First-principles data

According to optB88-vdW//rev-vdW-DF2, cubic Co3O4 (remark: open d shells are described poorly without a U; only collinear orders in a small cell were searched) has a total magnetization per formula unit of 0.00 μ_B and a largest atom-resolved magnetic moment of 2.29 μ_B. In the lab, it shows an ordered moment of 3.02 μB (normal spinel, for Co).
According to rev-vdW-DF2, monoclinic MoOBr3 in P21/c (remark: open d shells are described poorly without a U; only collinear orders in a small cell were searched) has a total magnetization per formula unit of 0.00 μ_B and a largest atom-resolved magnetic moment of 0.72 μ_B.
According to RPBE//rev-vdW-DF2, β-MoCl3 (remark: open d shells are described poorly without a U; only collinear orders in a small cell were searched) has a total magnetization per formula unit of 0.00 μ_B and a largest atom-resolved magnetic moment of 1.36 μ_B.
According to optB88-vdW//rev-vdW-DF2, orthorhombic Co3C in Pnma (remark: only collinear orders in a small cell were searched) has a total magnetization per formula unit of 2.93 μ_B and a largest atom-resolved magnetic moment of 1.03 μ_B.
According to r2SCAN+rVV10//rev-vdW-DF2, monoclinic CuF2 in P21/c (remark: open d shells are described poorly without a U; only collinear orders in a small cell were searched) has a total magnetization per formula unit of 0.00 μ_B and a largest atom-resolved magnetic moment of 0.74 μ_B. In the lab, CuF2 (P21/c) shows an ordered moment of 0.75 μB (monoclinic distorted rutile, for Cu, neutron powder diffraction).
At the rev-vdW-DF2 level, Magnéli phase V5O9 in P-1 (remark: open d shells are described poorly without a U; only collinear orders in a small cell were searched) shows a total magnetization per formula unit of 7 μ_B and a largest atom-resolved magnetic moment of 1.48 μ_B.
According to rev-vdW-DF2, Ti7Cl16 in Pnnm (remark: open d shells are described poorly without a U; only collinear orders in a small cell were searched) has a total magnetization per formula unit of 0.00 μ_B and a largest atom-resolved magnetic moment of 1.33 μ_B.
According to r2SCAN+rVV10//rev-vdW-DF2, A15 V3Si in Pm-3n (remark: only collinear orders in a small cell were searched) has a total magnetization per formula unit of 0.74 μ_B and a largest atom-resolved magnetic moment of 0.24 μ_B.